Formula, Symmetry, Theory, Remark, Result, lab value
zircon-type YCrO4, -, r2SCAN+U+rVV10, -, computed energy gap 0.4 eV, -
Cs2ScSbTe4, "P2/m, No. 10", r2SCAN+D3, -, atomic volume 37 Å³/atom, -
Sc5Ga3, "P63/mcm, No. 193", PBE, -, atomic volume 21 Å³/atom, -
CsNaCo4As4, Amm2, r2SCAN, -, magnetic moment 0.0 μ_B/atom, -
La2Mn2O3Se2, "I4/mmm, No. 139", r2SCAN, -, crystal density 6.09 g/cm3; ΔE vs. competing phases -7 meV/atom; cohesive energy 5.64 eV per atom, -
CsPaS3, P63/mmc, HSE06, -, computed lowest direct bandgap 2.10 eV; computed band-gap energy (incl. SOC) 1.99 eV, -
Zr2B2H3, R-3m, PBE, -, magnetic moment 0.0 μ_B/atom, -
Ti3Te, "Pm-3n, No. 223", PBE, -, ΔHf -0.3 eV per atom, -
RbTe, P-62m, PBE, -, atomic volume 49 Å³/atom, -
PbHfF7, "Pm, No. 6", PBE, -, computed lowest direct bandgap 1.42 eV, -
Sn(OH)Br, "C2/m, No. 12", r2SCAN+rVV10, -, atomic volume 18 Å³/atom, -
CsAu5Se3, "P-3m1, No. 164", PBE, -, crystal density 7.05 g/cm3; ΔE vs. competing phases 54 meV/atom; cohesive energy 2.94 eV per atom, -
CoWF6, R-3, r2SCAN+U, -, maximum local magnetic moment 2.64 μ_B; saturation magnetic polarisation Js 0.11 T; energy advantage of parallel spin alignment over the best alternative arrangement -29 meV per magnetic atom, -
Sn2OF2, "Amm2, No. 38", HSE06+D3, -, computed lowest direct bandgap 2.71 eV; crystal density 5.46 g/cm3; ΔE vs. competing phases 130 meV/atom, "Sn2OF2 (C2/m): density = 5.11 g/cm³ (single crystal, measured density)"
SrSi2, Pmmn, r2SCAN, -, crystal density 3.45 g/cm3; ΔE vs. competing phases 59 meV/atom; cohesive energy 4.07 eV per atom; DOS(EF) 0.45 per eV per atom, "SrSi2 (cubic, P4332): density = 3.35 g/cm³"
Ni5V2O8F4, "P-1, No. 2", r2SCAN, -, ΔHf -2.0 eV per atom, -
FeCoRh3Sn, "I4/mmm, No. 139", r2SCAN, -, bulk modulus B0 198 GPa, -
TiBr2F, Immm, r2SCAN+U+rVV10, -, magnetic moment 0.0 μ_B/atom, -
PrAuSb2, "P4/nmm, No. 129", r2SCAN+rVV10, -, crystal density 9.46 g/cm3; ΔE vs. competing phases 35 meV/atom; DOS(EF) 0.26 per eV per atom, -
tetragonal ZrH2, -, r2SCAN, -, computed energy gap 0.0 eV, -
KDy(CO3)2, "C2/c, No. 15", PBE0, -, crystal density 4.06 g/cm3; ΔE vs. competing phases -39 meV/atom, -
La2NiMnO6, "P63/mmc, No. 194", r2SCAN+rVV10, -, crystal density 6.61 g/cm3; ΔE vs. competing phases 493 meV/atom; cohesive energy 5.81 eV per atom; DOS(EF) 0.11 per eV per atom, -
NiPd3Zn, "P4/nmm, No. 129", r2SCAN, the magnetic order is undecided, maximum local magnetic moment 0.90 μ_B; saturation magnetic polarisation Js 0.00 T; abs((N_↑ − N_↓)/(N_↑ + N_↓)) at EF 0.0 %; energy advantage of parallel spin alignment over the best alternative arrangement 0.0 meV per magnetic atom, -
Ba2CrWO6, "I4/mmm, No. 139", r2SCAN+U+rVV10, -, maximum local magnetic moment 3.01 μ_B; saturation magnetic polarisation Js 0.00 T; energy advantage of parallel spin alignment over the best alternative arrangement -24 meV per magnetic atom, -
Rh4B, "Cmcm, No. 63", r2SCAN, -, ΔHf -0.1 eV per atom, -
KBe4SbO7, F-43m, the RPA on the volume (on PBEsol's orbitals), -, RPA equilibrium volume 8.95 Å³/atom, -
CsTlAg2Se2, "P4mm, No. 99", HSE06, -, computed lowest direct bandgap 1.82 eV, -
Li3VO4, P2/c, PBE, -, atomic volume 9 Å³/atom, Li3VO4 (Pmn21): volume = 10.65 Å³/atom (diffraction)
Na2NbSbO6, "Imma, No. 74", r2SCAN, -, crystal density 4.27 g/cm3; ΔE vs. competing phases 78 meV/atom; cohesive energy 5.00 eV per atom, -
NbBO4, "I41/amd, No. 141", r2SCAN, -, elastic shear modulus 157.9 GPa; E 399 GPa, -
VRu4Be3, "Im-3m, No. 229", LDA, -, atomic volume 11 Å³/atom, -
NaMn3O6H2, "C2/m, No. 12", r2SCAN, -, magnetic moment 0.0 μ_B/atom, -